DFT results

Calculations on Nb2CGa MAX phase (P63/mmc) with SevenNet-0 (machine-learned potential) yield a min. optical phonon freq. at Γ (imag. as negative) of 56.24 cm⁻¹.
Calculations on SbPbBiO6 (P312) with MACE-MPA-0 (machine-learned potential) yield a min. optical phonon freq. at Γ (imag. as negative) of 61.97 cm⁻¹.
Calculations on IrO2 (P42/mnm) (+2% uniaxial strain along [001]) with PET-OMAD-S (machine-learned potential) yield a min. optical phonon freq. at Γ (imag. as negative) of 169.9 cm⁻¹.
As measured, unstrained CsCdBr3 (P63/mmc) has a refractive index of 1.76 (at 1000 nm, quoted in a review table). With PBEsol, we obtain for hexagonal cesium cadmium bromide (under +1.8% shear between [11-20] and [1-100]) a min. optical phonon freq. at Γ (imag. as negative) of 20.94 cm⁻¹, a one-third of the trace of the high-frequency dielectric tensor of 3.569 and a n_∞ (orientational average) of 1.889.
Calculations on CuIr (P-6m2) with PBEsol yield a min. optical phonon freq. at Γ (imag. as negative) of 104.9 cm⁻¹.
With PBEsol, we obtain for SnWO5 (Cm) a min. optical phonon freq. at Γ (imag. as negative) of 55.23 cm⁻¹.
With PET-MAD-S 1.6 (machine-learned potential), we obtain for Ba2Cu2CS (P-6m2) a min. optical phonon freq. at Γ (imag. as negative) of 66.87 cm⁻¹.
Calculations on hafnium silicate (P-4m2) (lattice parameters set to HfTiO4 values) with MACE-MPA-0 (machine-learned potential) yield a min. optical phonon freq. at Γ (imag. as negative) of -197.2 cm⁻¹.
With PET-OMat-S (machine-learned potential), we obtain for W2Nb2C3 (I4/mmm) a min. optical phonon freq. at Γ (imag. as negative) of 101.6 cm⁻¹.
With PBEsol, we obtain for LiGaMo2O8 (P-1) (-1.2% (010) biaxial strain) a min. optical phonon freq. at Γ (imag. as negative) of 78.09 cm⁻¹, a one-third of the trace of the high-frequency dielectric tensor of 3.900 and a n_∞ (orientational average) of 1.975.
Calculations on InGa2N3 (I-4m2) (biaxially strained by +2% in the (001) plane, cell otherwise fixed) with CHGNet 0.3.0 (machine-learned potential) yield a min. optical phonon freq. at Γ (imag. as negative) of 86.62 cm⁻¹.
Calculations on PtS2 (P-3m1) (-1% biaxial strain in the (0001) plane) with PBE+D3(BJ) yield a min. optical phonon freq. at Γ (imag. as negative) of 296.2 cm⁻¹.
With MACE-MPA-0 (machine-learned potential), we obtain for a sheet of GaSbSeTe2 a min. optical phonon freq. at Γ (imag. as negative) of -36.04 cm⁻¹.
With r2SCAN, we obtain for WMo3 (Cmmm) (-4.5% uniaxial strain along [010], other dimensions held) a min. optical phonon freq. at Γ (imag. as negative) of 102.5 cm⁻¹.
With PBE, we obtain for Al3AsSb2 (Imm2) (-1% (001) biaxial strain) a min. optical phonon freq. at Γ (imag. as negative) of 64.34 cm⁻¹.
Calculations on ordered WS1.5Se0.5 (P-3m1) (+1.2% (0001) biaxial strain) with PBE+D3(BJ) yield a min. optical phonon freq. at Γ (imag. as negative) of 18.61 cm⁻¹.
Calculations on Ca2ZrSnO6 (P4/mmm) with rigid-ion Morse (force field) yield a min. optical phonon freq. at Γ (imag. as negative) of -75.53 cm⁻¹.
With PET-OMAD-S+D3(BJ) (machine-learned potential), we obtain for LiAlSi2N4 (I-4) a min. optical phonon freq. at Γ (imag. as negative) of 357.3 cm⁻¹.
With SevenNet-0 (machine-learned potential), we obtain for ordered AlSe0.5S0.5 (Pmn21) (remark: doubtful: it relaxed to a cell whose proportions differ from the given one's by over 8%) a min. optical phonon freq. at Γ (imag. as negative) of 48.50 cm⁻¹.
With PBEsol, we obtain for TaNb3P4 (C2) a min. optical phonon freq. at Γ (imag. as negative) of 140.9 cm⁻¹.
Calculations on PtS (P42/mmc) (-1% biaxial strain in the (001) plane) with SevenNet-0 (machine-learned potential) yield a min. optical phonon freq. at Γ (imag. as negative) of 68.82 cm⁻¹.
Calculations on Ca2MoFeSi2 (P-4m2) with SevenNet-0 (machine-learned potential) yield a min. optical phonon freq. at Γ (imag. as negative) of 117.4 cm⁻¹.
Calculations on 2H-CuInO2 (P63/mmc) (-1% biaxial strain in the (0001) plane) with PBEsol yield a min. optical phonon freq. at Γ (imag. as negative) of 36.32 cm⁻¹.
In the lab, AlP (F-43m) at ambient pressure shows an electronic permittivity of 7.54. Calculations on wurtzite AlP (P63mc) (at 1.5 GPa) with r2SCAN+D3(BJ) yield a min. optical phonon freq. at Γ (imag. as negative) of 107.5 cm⁻¹ and a one-third of the trace of the high-frequency dielectric tensor of 7.368.